Computed values

Compound & Symmetry & Case & Functional & Remark & Result & measured \\
\hline
LaNiAg & Cmcm & - & GGA-PBEsol & - & V/N 20.3 Å^3/atom & - \\
LiCaPb(0001) slab & P$\bar{6}$m2 & - & r²SCAN & - & surface formation energy 0.61 J m-2 & - \\
Cu2GaAlTe2S2 & C2 & - & r²SCAN & - & r2SCAN-BTE phonon thermal conductivity at 300 K, maximised over all directions 5.35 W m⁻¹ K⁻¹ & - \\
Ta$_3$O$_7$F & Cmmm & - & r²SCAN & - & V/N 12.1 Å^3/atom & - \\
La3As2S & Immm & - & r²SCAN & - & computed band gap 0.00 eV & - \\
RbAg2AsO4 & I-42m & - & r²SCAN & - & mass density 5.74 g/cm^3; E$_{compound}$ − E$_{competing}$ phases -13 meV atom⁻¹; cohesion energy 3.73 eV atom⁻¹ & - \\
LiNbO3-type zinc metatitanate(10$\bar{1}$4) slab & R3c & - & r²SCAN+U & - & surface formation energy 1.31 J m-2 & - \\
GeMoO$_4$ & I4$_1$md & - & HSE & - & computed direct band gap 1.10 eV; mass density 6.25 g/cm^3 & - \\
MgZn$_3$S$_4$ & P$\bar{4}$3m & - & HSE & - & computed direct band gap 3.62 eV & Zn0.75Mg0.25S (alloy, P63mc): band gap = 3.95 eV (film, 300 K, optical transmission) \\
pyrochlore Y2Hf2O7 & Fd-3m & - & Boltzmann equation in the hybrid HSE06 & - & mode-averaged phonon linewidth normalized by frequency at 300 K with the HSE06 hybrid functional 25.2 % & - \\
Fe$_{13}$Ge$_2$(1 1 1) slab & C2/m & - & r²SCAN & - & surface formation energy 2.35 J m-2 & - \\
Ag2SiO3 & P212121 & (021) surface & GGA-PBEsol & may be polar & surface formation energy 0.75 J m-2 & - \\
Nb$_5$Bi & Cmmm & - & r²SCAN & - & spectral bandwidth of optical hyperbolicity 0.00 eV; chroma in the L*a*b* color space 4; L* colour parameter 79; red–green coordinate a* 2; colour coordinate b* 4; minimum plasma energy over polarizations 3.05 eV & - \\
Er2TeO6 & P42/mnm & - & HSE & 4f moments left out & net magnetic moment μ 0.00 Bohr magnetons per atom & - \\
CuMg$_2$InS$_4$ & I$\bar{4}$2m & - & ensemble Monte Carlo (on r²SCAN's valleys corrected by HSE06) & - & relative decrease in electron velocity between the peak-velocity field and twice that field 26 %; peak electron drift velocity 1.71 10⁷ cm/s; field required for 90% of maximum electron velocity 62 kV/cm; Monte Carlo electron mobility along the field 470 cm²/Vs; electron peak-velocity field 87 kV/cm; mean electron energy ⟨E⟩ (F = 100 kV/cm) 0.323 eV & - \\
Zr$_2$MoSi$_2$(2 2 1) slab & P4/mbm & - & r²SCAN & - & surface formation energy 2.31 J m-2 & - \\
Ho6PuO12 & R-3 & - & r²SCAN & - & compression modulus 155 GPa & - \\
BaCdF4 & Cmc21 & - & r²SCAN+rVV10, averaged at 300 K & - & mean hole effective mass m$_h$* 2.12 m_e & - \\
Ba$_3$BiO & Pm$\bar{3}$m & - & r²SCAN & - & r2SCAN square-wire resistivity ρ (w = 8 nm, T = 300 K) 64.0 micro-ohm cm & - \\
TmTa$_2$B$_6$ & P6/mmm & - & r²SCAN & 4f levels left out & computed band gap 0.00 eV & - \\
Cs$_2$Rb$_2$O(1 2 0) slab & Pbam & - & r²SCAN+rVV10 & - & surface formation energy 0.15 J m-2 & - \\
BaAuZn & P6$_3$/mmc & - & r²SCAN & - & compression modulus 43 GPa & - \\
TiZn$_4$ & Imma & - & r²SCAN & - & V/N 14.6 Å^3/atom & - \\
ZnIn$_2$Te$_4$ (zinc indium telluride) & I$\bar{4}$ & - & r²SCAN & - & V/N 34.4 Å^3/atom & - \\
Na$_2$PdP(1 0 0) slab & Cmcm & - & GGA-PBEsol & - & workfunction 2.38 eV & - \\
AuAlTe$_2$(0 1 0) slab & Ibam & - & r²SCAN+rVV10 & - & surface formation energy 0.18 J m-2 & - \\
Fe$_2$O$_2$(TeO$_3$) & P2$_1$/c & - & HSE & without scattering by spins & lattice thermal conductivity along the a axis at 300 K from the Boltzmann transport equation with HSE06 4.19 W m⁻¹ K⁻¹; κ$_{ph}$,b (300 K, HSE06 BTE) 4.08 W m⁻¹ K⁻¹; lattice thermal conductivity along the c axis at 300 K (BTE, HSE06) 3.75 W m⁻¹ K⁻¹; direction-averaged LTC in the isotopically pure limit at 300 K (phonon BTE at the HSE06 level) 4.04 W m⁻¹ K⁻¹; BTE-calculated κ$_{latt}$ in the direction of easiest heat flow at 300 K (DFT-HSE06) 4.24 W m⁻¹ K⁻¹ & - \\
baddeleyite-type niobium oxynitride & P2$_1$/c & - & r²SCAN+rVV10 & - & mass density 6.39 g/cm^3; E$_{compound}$ − E$_{competing}$ phases -77 meV atom⁻¹; cohesion energy 6.86 eV atom⁻¹ & - \\
TiPtZn$_2$ & F$\bar{4}$3m & - & r²SCAN & - & formation enthalpy -0.60 eV atom⁻¹ & - \\
Bi$_3$AsTe$_6$ & R3m & - & optB86b-vdW & - & mass density 7.41 g/cm^3; E$_{compound}$ − E$_{competing}$ phases 14 meV atom⁻¹ & - \\
FeVO$_4$·H$_2$O & P$\bar{1}$ & - & r²SCAN+U & - & formation enthalpy -1.75 eV atom⁻¹ & - \\
Cu$_2$CdGeTe$_3$S & Cm & - & r²SCAN+rVV10 & - & V/N 25.8 Å^3/atom & - \\